{"compound": "FeIn4", "space_group": "#229", "system": "all spins aligned parallel", "method": "PBEsol", "near-E_F spin polarization [%]": 20.23, "maximum site-projected spin moment [Bohr magnetons]": 1.813}
{"compound": "Y2NiAl4Ge2", "space_group": "#139", "system": "under biaxial strain of -1.2% in the (110) plane", "method": "r2SCAN", "a-axis lattice constant [Å]": 4.116, "length of lattice vector c [Å]": 19.07, "theoretical density [g/cm3]": 5.033, "average nearest-neighbour interatomic distance [Å]": 2.601, "smallest first-neighbour distance of aluminum [Å]": 2.426, "d_max from Al to its first coordination shell [Å]": 3.062, "measured": "unstrained Y2NiAl4Ge2 (I4/mmm): a = 4.137 Å (polycrystal, powder XRD)"}